DFT (r2SCAN) gives tetragonal La1 O4 V1 (space group P4/nbm) a modulus of rigidity (G) of 54.1 GPa, a Young's modulus of elasticity of 143 GPa, a Poisson's ratio ν of 0.32, a crystal density of 5.25 g/cm^3, a hydrostatic bulk modulus of 130 GPa and an elastic anisotropy index Aᵁ of 0.29. Experimentally, La1 O4 V1 (P21/c) has a bulk modulus of 106 GPa (equation of state). DFT (r2SCAN) gives Sc2GeO5 (space group C2/c) a modulus of rigidity (G) of 67.4 GPa, a Young's modulus of elasticity of 176 GPa, a Poisson's ratio ν of 0.31, a crystal density of 3.97 g/cm^3, a hydrostatic bulk modulus of 153 GPa and an elastic anisotropy index Aᵁ of 0.41. r²SCAN+U gives rhombohedral Cr2 Ga1 O6 V1 (space group R3) a modulus of rigidity (G) of 103 GPa, a Young's modulus of elasticity of 270 GPa, a Poisson's ratio ν of 0.31, a crystal density of 5.41 g/cm^3, a hydrostatic bulk modulus of 232 GPa and an elastic anisotropy index Aᵁ of 0.03. DFT (r2SCAN) gives RbHSeO4 (space group P1) a modulus of rigidity (G) of 10.3 GPa, a Young's modulus of elasticity of 26.3 GPa, a Poisson's ratio ν of 0.28, a crystal density of 3.39 g/cm^3, a hydrostatic bulk modulus of 19.6 GPa and an elastic anisotropy index Aᵁ of 1.4. Experiment gives it a density of 3.38 g/cm³ (III, triclinic, 298 K, X-ray). DFT (r2SCAN) gives Y4P3Te (space group P63/mmc) a modulus of rigidity (G) of 57.0 GPa, a Young's modulus of elasticity of 139 GPa, a Poisson's ratio ν of 0.22, a crystal density of 4.90 g/cm^3, a hydrostatic bulk modulus of 83.5 GPa and an elastic anisotropy index Aᵁ of 0.13. r²SCAN+rVV10 predicts that cubic Ag3 Na1 Te4 Zr1 (space group P-43m) has a modulus of rigidity (G) of 5.4 GPa, a Young's modulus of elasticity of 15.4 GPa, a Poisson's ratio ν of 0.42, a crystal density of 5.48 g/cm^3, a hydrostatic bulk modulus of 32.0 GPa and an elastic anisotropy index Aᵁ of 2.2. DFT (r2SCAN) gives monoclinic Co2 Mn1 Ni8 (space group C2/m) a modulus of rigidity (G) of 101 GPa, a Young's modulus of elasticity of 260 GPa, a Poisson's ratio ν of 0.29, a crystal density of 8.97 g/cm^3, a hydrostatic bulk modulus of 206 GPa and an elastic anisotropy index Aᵁ of 1.2. DFT (r2SCAN) gives tetragonal In1 Nb1 Rh2 (space group P4/mmm) a modulus of rigidity (G) of 81.1 GPa, a Young's modulus of elasticity of 214 GPa, a Poisson's ratio ν of 0.32, a crystal density of 10.7 g/cm^3, a hydrostatic bulk modulus of 196 GPa and an elastic anisotropy index Aᵁ of 0.25. DFT (r2SCAN) gives trigonal Ca9 N2 Sn3 (space group P-3m1) a modulus of rigidity (G) of 28.4 GPa, a Young's modulus of elasticity of 70.1 GPa, a Poisson's ratio ν of 0.24, a crystal density of 3.44 g/cm^3, a hydrostatic bulk modulus of 44.2 GPa and an elastic anisotropy index Aᵁ of 0.93. r²SCAN+rVV10 predicts that beta-K₂Hg₃Ge₂S₈ has a modulus of rigidity (G) of 12.1 GPa, a Young's modulus of elasticity of 31.3 GPa, a Poisson's ratio ν of 0.29, a crystal density of 4.68 g/cm^3, a hydrostatic bulk modulus of 24.1 GPa and an elastic anisotropy index Aᵁ of 0.44. Experimentally, K2Hg3Ge2S8 (α, orthorhombic, Aea2) has a density of 4.674 g/cm³ (X-ray density). DFT (r2SCAN) predicts that Ag2ZrSn (space group P4/mmm) has a modulus of rigidity (G) of 37.8 GPa, a Young's modulus of elasticity of 101 GPa, a Poisson's ratio ν of 0.33, a crystal density of 8.82 g/cm^3, a hydrostatic bulk modulus of 99.2 GPa and an elastic anisotropy index Aᵁ of 2.3. DFT (r2SCAN) gives monoclinic Ir1 Rh1 Ti4 (space group C2/m) a modulus of rigidity (G) of 98.8 GPa, a Young's modulus of elasticity of 251 GPa, a Poisson's ratio ν of 0.27, a crystal density of 8.84 g/cm^3, a hydrostatic bulk modulus of 183 GPa and an elastic anisotropy index Aᵁ of 0.15.